We ran HSE on monoclinic VSiO3 (C2/c, monoclinic) and found that its largest site-resolved magnetic moment is 2.24 μB, its saturation magnetization is 0.00 T and its energy advantage of parallel spin alignment over the best alternative arrangement is -155 meV per magnetic atom.

We ran r2SCAN+rVV10 on the (210) face of orthorhombic GdRhTe (Pnma, orthorhombic) and found that its workfunction is 3.41 eV.

We ran band alignment in G0W0 (on r2SCAN's bands) on the (0001) face of trigonal Bi4GeTe7 (P-3m1, trigonal) and found that its G₀W₀ ionisation potential (IP) is 5.61 eV and its one-shot GW electron affinity at the most stable facet is 4.61 eV.

We ran HSE on monoclinic GeMo2O8 (P2/c, monoclinic) and found that its calculated band-gap energy is 3.91 eV.

We ran r2SCAN+rVV10 on K2SiSe3 (P-1) and found that its mass density is 3.17 g/cm3, its decomposition energy (negative if stable) is -19 meV per atom and its cohesive energy is 3.59 eV/atom.

We ran HSE on tetragonal Hg3ZnTe4 (I-42m, tetragonal) and found that its calculated lowest direct bandgap is 0.47 eV and its calculated band gap with SOC is 0.17 eV.

We ran G0W0 from r2SCAN, with the vacuum from r2SCAN on the (110) face of petedunnite (CaZnSi2O6) (C2/c, monoclinic) (remark: about 0.6 eV more on a face of like energy) and found that its one-shot GW electron affinity at the most stable facet is 2.10 eV and its IP (G0W0, most stable surface) is 9.45 eV.

We ran r2SCAN+rVV10 on monoclinic U2C2Se (C2/c, monoclinic) and found that its calculated band-gap energy is 0.00 eV.

When monoclinic Ti7VSi8O28 (C2, monoclinic) is calculated with r2SCAN+U, the mass density is 3.63 g/cm3 and the decomposition energy (negative if stable) is 15 meV per atom.

When Hf3N2 (P63mc) is calculated with r²SCAN, the heat of formation is -1.56 eV/atom.

We ran RPBE on the (100) surface of Hf2Ti3Si4 (P21/c) and found that its DFT-RPBE adsorption energy E_ads of O is -1.621 eV.

When orthorhombic TaNiB2 (Pnma, orthorhombic) is calculated with r2SCAN+rVV10, the heat of formation is -0.69 eV/atom.

When Ni6InTe2 (I-4m2) is calculated with r2SCAN+rVV10, the net magnetic moment μ is 0.00 μ_B/atom.

We ran r²SCAN on S_i in hexagonal Hf5Si3 (P6_3/mcm, hexagonal) and found that its binding energy for single-S insertion is 3.48 eV, its excess volume of the cell with one added S atom over the pristine cell is 9.2 Å³ and its change in total magnetic moment of the cell on adding one S atom is 0.00 μB.

When hexagonal Hf3Cu4Ge2 (P-62m, hexagonal) is calculated with r²SCAN, the heat of formation is -0.48 eV/atom.

We ran HSE on orthorhombic Cu2CdGeTe4 (Pmn2_1, orthorhombic) and found that its calculated lowest direct bandgap is 0.82 eV.

When the (20-1) surface of Cs5Bi4 (C2/m) is calculated with r2SCAN+rVV10 (remark: perhaps lowered by a distortion), the surface energy is 0.25 J/m².

When orthorhombic Ti6ON2 (Pnnm, orthorhombic) is calculated with r²SCAN, the mass density is 5.00 g/cm3, the decomposition energy (negative if stable) is 9 meV per atom, the cohesive energy is 6.13 eV/atom and the DOS at E_F is 0.35 per eV per atom.

We ran r²SCAN on trigonal La6Ir2Cu (P-31m, trigonal) and found that its heat of formation is -0.43 eV/atom.

When LaAuSb (P63/mmc) is calculated with r²SCAN, the bulk modulus K is 70 GPa.

We ran DD-RSH-CAM, as a correction to r2SCAN on the (001) surface of BaSm2W4O16 (C2/c) (remark: 4f levels left out) and found that its ionization energy (IE) calculated with the DD-RSH-CAM hybrid functional is 8.23 eV and its E_vac − E_CBM (DD-RSH-CAM) is 1.14 eV.

As measured, Cu(C5H3O2N2)(N3) (C2/c) has a volume of 11.64 Å³/atom (293 K, diffraction). We ran r2SCAN+rVV10 on monoclinic Cu(C5H3O2N2)(N3) (C2/c, monoclinic) and found that its atomic volume is 10.9 Å^3/atom.

We ran r²SCAN on hexagonal Zr5AlSb3 (P6_3/mcm, hexagonal) and found that its heat of formation is -0.80 eV/atom.

When V5Mo4Al (P4/mmm) is calculated with r2SCAN+rVV10, the heat of formation is -0.15 eV/atom.